First-principles data

[DFT-PBE] ordered InP0.75As0.25 in Amm2: length of lattice vector a = 4.252 Å, b = 8.507 Å, unit-cell parameter c = 12.03 Å, calculated density = 4.786 g cm⁻³, mean nearest-neighbour distance = 2.592 Å
[DFT-r2SCAN] YSc2AlN4 in Cm: length of lattice vector a = 10.52 Å, b = 3.163 Å, unit-cell parameter c = 5.651 Å, calculated density = 4.675 g cm⁻³, mean nearest-neighbour distance = 2.141 Å, β (conventional cell) = 98.41 °
[PBE+D3(BJ)] antimony selenoiodide in Pnma, (100) plane strained biaxially by +1.2%: length of lattice vector a = 8.548 Å, b = 4.156 Å, unit-cell parameter c = 10.53 Å, calculated density = 5.818 g cm⁻³, mean nearest-neighbour distance = 2.821 Å, minimum distance from Sb to its nearest neighbors = 2.651 Å [observed: SbSeI (Pnma): a = 8.708, b = 4.131, c = 10.422 Å (on the paper's own axes); unstrained SbSeI (Pnma): density 5.88 g/cm³ (298 K, X-ray)]
[DFT-PBEsol] BaB2ZrO6 in R-3, (0001) plane strained biaxially by -1%: length of lattice vector a = 5.120 Å, unit-cell parameter c = 17.15 Å, calculated density = 4.429 g cm⁻³, mean nearest-neighbour distance = 1.582 Å, minimum distance from Zr to its nearest neighbors = 2.076 Å, maximum first-shell bond length around zirconium = 2.076 Å
[DFT-PBEsol] Pb4SnS2Te3 in C2/m, (001) plane strained biaxially by +0.5%: length of lattice vector a = 13.90 Å, b = 6.267 Å, unit-cell parameter c = 9.763 Å, calculated density = 7.699 g cm⁻³, mean nearest-neighbour distance = 2.987 Å, minimum distance from Te to its nearest neighbors = 3.121 Å
[PBE+D3(BJ)] ordered Hf0.75Zr0.25Se2 in P2/m, (100) plane strained biaxially by +1.5%: length of lattice vector a = 6.031 Å, b = 7.561 Å, unit-cell parameter c = 6.538 Å, calculated density = 7.009 g cm⁻³, mean nearest-neighbour distance = 2.681 Å, minimum distance from Se to its nearest neighbors = 2.680 Å
[DFT-PBE] Cr2Fe6P3 in Pmmn: length of lattice vector a = 3.533 Å, b = 12.52 Å, unit-cell parameter c = 5.584 Å
[PBE+U] Eu3ReC7 in Cmcm: length of lattice vector a = 3.840 Å, b = 13.30 Å, unit-cell parameter c = 13.15 Å
[DFT-PBE] Mn2FeNi in P4/mmm, uniaxial strain ε = -0.75% along [110]: length of lattice vector a = 2.864 Å, unit-cell parameter c = 11.49 Å, calculated density = 7.910 g cm⁻³, mean nearest-neighbour distance = 2.466 Å, minimum distance from Ni to its nearest neighbors = 2.503 Å, maximum first-shell bond length around nickel = 2.517 Å
[DFT-PBEsol] Y2TaNbO8 in C2, (001) plane strained biaxially by +2%: length of lattice vector a = 7.099 Å, b = 11.12 Å, unit-cell parameter c = 5.058 Å, calculated density = 6.496 g cm⁻³, mean nearest-neighbour distance = 1.958 Å, minimum distance from Y to its nearest neighbors = 2.300 Å
[DFT-PBE] ZnHgTe2 in R3m, -2% biaxial strain in the (0001) plane: length of lattice vector a = 4.434 Å, unit-cell parameter c = 22.55 Å, calculated density = 6.763 g cm⁻³, mean nearest-neighbour distance = 2.709 Å, minimum distance from Te to its nearest neighbors = 2.662 Å, maximum first-shell bond length around tellurium = 2.834 Å
[PBE+U] Ba3FeNiO6 in R-3c: length of lattice vector a = 10.20 Å, unit-cell parameter c = 11.05 Å
[DFT-r2SCAN] HfSn3O8 in Cmmm: length of lattice vector a = 6.753 Å, b = 6.773 Å, unit-cell parameter c = 6.418 Å, calculated density = 7.496 g cm⁻³, mean nearest-neighbour distance = 2.064 Å
[DFT-PBEsol] HfTa3Si2Ge2 in Pm, external pressure of 3 GPa: length of lattice vector a = 5.036 Å, b = 3.893 Å, unit-cell parameter c = 6.467 Å, calculated density = 12.09 g cm⁻³, mean nearest-neighbour distance = 2.555 Å, average of the 7 shortest interatomic distances from the Ta site = 2.664 Å
[DFT-PBE] Cr23C6-type Sc2Ni21B6: length of lattice vector a = 10.54 Å [observed: a = 10.585 Å (298 K)]
[DFT-PBE] HfZrTaO6 in P3m1: length of lattice vector a = 3.575 Å, unit-cell parameter c = 8.821 Å, calculated density = 9.298 g cm⁻³, mean nearest-neighbour distance = 2.177 Å, minimum distance from Hf to its nearest neighbors = 2.188 Å, maximum first-shell bond length around hafnium = 2.211 Å
[DFT-PBE] TiTa in Cmmm, +1.2% uniaxial strain along [100]: length of lattice vector a = 3.316 Å, b = 4.619 Å, unit-cell parameter c = 4.623 Å, calculated density = 10.73 g cm⁻³, mean nearest-neighbour distance = 2.843 Å, minimum distance from Ta to its nearest neighbors = 2.843 Å
[DFT-PBEsol] TiWCN in P3m1: length of lattice vector a = 2.889 Å, unit-cell parameter c = 5.560 Å, calculated density = 10.65 g cm⁻³, mean nearest-neighbour distance = 2.159 Å, minimum distance from C to its nearest neighbors = 2.142 Å, maximum first-shell bond length around carbon = 2.192 Å
[PBE+D3(BJ)] ordered WS0.5Se1.5 in P-3m1: length of lattice vector a = 3.248 Å, unit-cell parameter c = 25.27 Å, calculated density = 9.162 g cm⁻³, mean nearest-neighbour distance = 2.494 Å
[DFT-PBEsol] GeSiCSn in Pmm2: length of lattice vector a = 3.145 Å, b = 4.027 Å, unit-cell parameter c = 5.679 Å, calculated density = 5.343 g cm⁻³, mean nearest-neighbour distance = 2.106 Å
[DFT-PBEsol] HfGeTiSiO8 in I-4m2, external pressure of 5 GPa: length of lattice vector a = 6.423 Å, unit-cell parameter c = 6.143 Å, calculated density = 5.963 g cm⁻³, mean nearest-neighbour distance = 1.764 Å, minimum distance from Ti to its nearest neighbors = 1.774 Å, maximum first-shell bond length around titanium = 1.774 Å
[PBE+D3(BJ)] 2H-WSe2 in P63/mmc, at 3 GPa: length of lattice vector a = 3.249 Å, unit-cell parameter c = 12.43 Å, calculated density = 9.987 g cm⁻³, mean nearest-neighbour distance = 2.525 Å, minimum distance from Se to its nearest neighbors = 2.525 Å, maximum first-shell bond length around selenium = 2.525 Å [observed: WSe2 (P63/mmc) at ambient pressure: a = 3.28 Å, density 9.2 g/cm³]
[DFT-r2SCAN] YIn3Te4 in I422: length of lattice vector a = 7.894 Å, unit-cell parameter c = 7.596 Å, calculated density = 6.622 g cm⁻³, mean nearest-neighbour distance = 3.092 Å
[DFT-PBEsol] TiTaSi2 in P-6m2, (010) plane strained biaxially by -1.2%: length of lattice vector a = 2.893 Å, unit-cell parameter c = 8.166 Å, calculated density = 7.849 g cm⁻³, mean nearest-neighbour distance = 2.633 Å, minimum distance from Ta to its nearest neighbors = 2.675 Å, maximum first-shell bond length around tantalum = 2.976 Å
[DFT-PBEsol] Co2Ni2SiGe3 in Pm, (001) plane strained biaxially by -0.8%: length of lattice vector a = 5.204 Å, b = 3.276 Å, unit-cell parameter c = 5.878 Å, calculated density = 7.974 g cm⁻³, mean nearest-neighbour distance = 2.295 Å, minimum distance from Co to its nearest neighbors = 2.319 Å
[rVV10] ZrSn3Se8 in P-3m1, +0.75% biaxial strain in the (0001) plane: length of lattice vector a = 3.930 Å, unit-cell parameter c = 24.25 Å, calculated density = 5.524 g cm⁻³, mean nearest-neighbour distance = 2.774 Å, minimum distance from Se to its nearest neighbors = 2.748 Å, maximum first-shell bond length around selenium = 2.784 Å
[DFT-PBEsol] HfNb3N4 in Pmm2, (010) plane strained biaxially by +1.5%: length of lattice vector a = 3.036 Å, b = 5.438 Å, unit-cell parameter c = 5.266 Å, calculated density = 9.804 g cm⁻³, mean nearest-neighbour distance = 2.207 Å, minimum distance from N to its nearest neighbors = 2.192 Å
[DFT-PBE] LuMn6Sn4Ge2 in P6/mmm: length of lattice vector a = 5.330 Å, unit-cell parameter c = 8.681 Å
[DFT-PBEsol] α-cristobalite germanium dioxide, uniaxial strain ε = +1% along [110]: length of lattice vector a = 4.998 Å, unit-cell parameter c = 7.172 Å, calculated density = 3.880 g cm⁻³, mean nearest-neighbour distance = 1.753 Å, minimum distance from Ge to its nearest neighbors = 1.753 Å, maximum first-shell bond length around germanium = 1.756 Å [observed: unstrained GeO2 (tetragonal, P42/mnm): density 6.239 g/cm³ (298 K); unstrained GeO2 (α-cristobalite type, P41212): a = 4.99, c = 7.06 Å]
[DFT-PBEsol] CrNb3S6 in P6_322, ferromagnetic order: length of lattice vector a = 5.706 Å, unit-cell parameter c = 11.89 Å, calculated density = 5.182 g cm⁻³, mean nearest-neighbour distance = 2.393 Å [observed: CrNb3S6 (hexagonal Nb3CoS6 type, P6322): a = 5.741, c = 12.101 Å (powder x-ray diffraction)]
[DFT-PBE] PdNi3 in Cmmm: length of lattice vector a = 5.149 Å, b = 7.208 Å, unit-cell parameter c = 2.619 Å, calculated density = 9.652 g cm⁻³, mean nearest-neighbour distance = 2.573 Å
[DFT (LDA)] wurtzite mercury telluride in P6_3mc, (11-20) plane strained biaxially by +0.75%: length of lattice vector a = 4.574 Å, unit-cell parameter c = 7.537 Å, calculated density = 8.045 g cm⁻³, mean nearest-neighbour distance = 2.799 Å, minimum distance from Hg to its nearest neighbors = 2.799 Å, maximum first-shell bond length around mercury = 2.809 Å [observed: unstrained HgTe (zincblende, F-43m): density 8.2 g/cm³]